ordered Hg$_{0.5}$Zn$_{0.5}$Se (P3m1) / DFT (PBE) (remark: doubtful) / elastic constant C$_{44}$ 15.93 GPa / polycrystalline Poisson's ratio ν (Hill average) 0.340 / longitudinal wave speed c$_L$ in a polycrystal 3.295 km s⁻¹ / v$_t$ (polycrystal) 1.624 km s⁻¹ / Debye temperature Θ$_D$ from the average sound velocity 180.8 K
Co$_3$Ni$_3$Cd$_2$N$_2$ (P-4m2) / PET-OMat-S (machine-learned potential) / volume 11.5 A^3/atom
Si$_3$H (P-3m1), -2% biaxial strain in the (0001) plane / DFT-LDA / calculated smallest valence-to-conduction band gap at the same k-point 1.694 eV
gamma-MoC (P-6m2), -1% uniaxial strain along [0001] / MACE-MPA-0 (machine-learned potential) / lowest zone-center optical phonon frequency (negative if imaginary) 443.6 1/cm
NbRuCN (P3m1) / DFT (PBE) / basal-plane ρλ 7.373 10⁻¹⁶ Ω m² / product of resistivity and electron mean free path along the c direction 18.41 10⁻¹⁶ Ω m²
diamond cubic Si (Fd-3m) / MACE-MPA-0 (machine-learned potential) / shear modulus (VRH average) 49.17 GPa / aggregate Young's modulus Y (VRH) 124.0 GPa / elastic constant C$_{11}$ 127.3 GPa / elastic constant C$_{12}$ 65.87 GPa / elastic constant C$_{44}$ 67.37 GPa / polycrystalline Poisson's ratio ν (Hill average) 0.261 [experimental value: shear modulus = 68.1 GPa (Voigt average of single-crystal constants), Young's modulus = 163 GPa, C11 = 165.6 GPa (298 K), C12 = 63.9 GPa (diamond cubic, single crystal, 300 K, picosecond acoustics phonon imaging), C44 = 79.57 GPa (diamond, 293 K), Poisson's ratio = 0.22 (diamond, single crystal)]
delafossite AgAlO2 (R-3m) / DFT (PBE) / calculated smallest valence-to-conduction band gap at the same k-point 2.946 eV
SnMgO2 (P4mm) / LDA+U / electron band mass 0.50 m0
CdI2-type MgI$_2$ / vdW-DF2 / m$_h$* (harmonic average over directions) 0.613 m0
ZrRuSi (P-62m), +3% biaxial strain in the (11-20) plane, other dimensions held / r2SCAN meta-GGA / near-Fermi-level density of states (DOS, window half-width ≈ 0.2 eV) 0.432 states/eV per atom / total energy per atom referenced to zero strain 38.28 meV/atom / average in-plane stress (σ$_{xx}$ + σ$_{yy}$)/2 (tensile > 0) 12.11 GPa
hexagonal CdSe, on the lattice of CdS / DFT (PBE) / lowest zone-center optical phonon frequency (negative if imaginary) 11.07 1/cm
monoclinic Cr3Se4 (C2/m) / DFT (PBE) / volume 20.0 A^3/atom
TiSi3C4 (P3m1) / DFT (PBE) / enthalpy of formation -0.18 eV atom⁻¹
WCrGe$_2$Si$_2$ (Amm2), -1% biaxial strain in the (100) plane / r2SCAN meta-GGA / total energy per atom referenced to zero strain 4.288 meV/atom / average in-plane stress (σ$_{xx}$ + σ$_{yy}$)/2 (tensile > 0) -5.214 GPa
Ba$_2$TiTaO$_6$ (P4/mmm) / r2SCAN meta-GGA (remark: doubtful: it includes the strain energy of another functional's geometry) / enthalpy of formation -3.31 eV atom⁻¹
SnGe$_2$ (P-3m1) / DFT-LDA / calculated energy band gap 0.00 eV